We ran MS2 on ZrTiNb2N4 [R3m] (+2% biaxial strain in the (0001) plane, other dimensions held) and found that its average DOS within approximately ±0.2 eV of the Fermi level is 0.408 states/eV per atom.
When ilmenite-type MnTiO3 (+2% uniaxial strain along [0001], other dimensions held) is calculated with SCAN, the calculated energy gap is 1.8 eV.
We ran PBE+D3 on hexagonal Ga2SeS [P63mc] and found that its volume is 24 Å3/atom.
We ran PET-OMat-S (machine-learned potential) on orthorhombic HfWO4 [Pmn21] (remark: doubtful: it relaxed to a cell whose proportions differ from the given one's by over 8%) and found that its volume is 13 Å3/atom.
We ran r²SCAN on monoclinic NbTi3O8 [P2/m] and found that its minimum first-shell distance around O is 1.939 Å and its longest O–X distance (X = first-shell neighbor) is 2.027 Å.
When rhombohedral Cd5STe4 [R3m] is calculated with GGA-PBE, the lattice parameter along the a axis is 4.586 Å, the lattice constant c is 56.17 Å, the ρ_calc is 5.378 g cm⁻³ and the nearest-neighbor distance averaged over all atoms is 2.773 Å.
We ran DFT-LDA on SnSi2O6 [C222] and found that its calculated energy gap is 3.6 eV.
When rhombohedral Hg2SeTe [R-3m] is calculated with r²SCAN, the ρ_calc is 9.681 g cm⁻³, the nearest-neighbor distance averaged over all atoms is 2.937 Å, the lattice parameter along the a axis is 4.184 Å, the lattice constant c is 20.62 Å and the mean distance between the mercury site and the 6 closest atoms is 2.966 Å.
We ran PET-MAD-S 1.6+D3(BJ) (machine-learned potential) on hexagonal K5AuPAs [P63mc] and found that its volume is 32 Å3/atom.
When h-BN [P63/mmc] (-1% uniaxial strain along [1-100]) is calculated with r²SCAN (remark: doubtful: the cell may not be fully relaxed), the calculated lowest direct bandgap is 4.165 eV. Measurements on BN (hexagonal (layered), P63/mmc) find a smallest direct gap of 6.42 eV (film, 300 K, photocurrent excitation spectroscopy).
We ran MACE-MPA-0 (machine-learned potential) on cubic MgPbAl4O8 [F-43m] and found that its shear modulus (VRH average) is 48.66 GPa, its VRH Young's modulus is 132.5 GPa, its elastic constant C11 is 213.9 GPa, its elastic constant C12 is 132.3 GPa, its elastic constant C44 is 54.74 GPa and its ν_VRH is 0.361.
When hexagonal K6ZnS4 [P63mc] (+0.75% uniaxial strain along [11-20]) is calculated with GGA-PBE, the energy difference ΔE with respect to the unstrained lattice is 0.173 meV atom⁻¹ and the uniaxial stress σ (positive in tension) is 0.244 GPa.
When ZnSiN2 [P3m1] is calculated with GW (G0W0@LDA), the calculated lowest direct bandgap is 2.027 eV.
When cubic Fe3Mn [Pm-3m] is calculated with LAK (remark: doubtful), the volume is 10 Å3/atom.
When orthorhombic LaSc2AlO6 [Pmn21] is calculated with MACE-MPA-0 (machine-learned potential) (remark: without LO-TO splitting), the highest optical phonon frequency at Γ is 670 1/cm.
When tetragonal Gd6Cu7Zn16 [I-42m] is calculated with PBE+U, the largest single-site spin moment (m_max) is 6.970 Bohr magnetons.
When In4BAlAs5P [Cm] is calculated with GGA-PBE, the volume is 25 Å3/atom.
When monoclinic KRbY2Cd2As4 [Cm] (+3% biaxial strain in the (001) plane) is calculated with HSE06@PBE, the calculated energy gap is 1.2 eV.
When tetragonal Li2TaNbO6 [P4/m] is calculated with SevenNet-l3i5 (machine-learned potential), the volume is 12 Å3/atom.
We ran PET-OMat-S (machine-learned potential) on monoclinic K5SnAs3 [P21/c] (-0.5% biaxial strain in the (001) plane) and found that its volume is 34 Å3/atom. When unstrained K5SnAs3 (P21/c) is measured, the volume is 32.29 Å³/atom (293 K, diffraction).
We ran SCAN on rock-salt ScS [Fm-3m] and found that its ΔH_f is -2.2 eV per atom. Experimentally, it has a formation enthalpy of -413 kJ/mol, or -2.14 eV/atom (NaCl type, 298 K).
We ran GGA-PBE on trigonal In2Ga3AlN6 [P3m1] (+1.6% biaxial strain in the (11-20) plane, other dimensions held) and found that its average electron effective mass is 0.08 m_0.
We ran optB88-vdW on ZrSSe [P3m1] (+2.4% uniaxial strain along [11-20], other dimensions held) and found that its energy difference ΔE with respect to the unstrained lattice is 5.194 meV atom⁻¹ and its uniaxial stress σ (positive in tension) is 2.792 GPa.
When rhombohedral AlIn2GaO6 [R3] (on the lattice of ScIn2GaO6) is calculated with PBE0, the calculated lowest direct bandgap is 3.688 eV.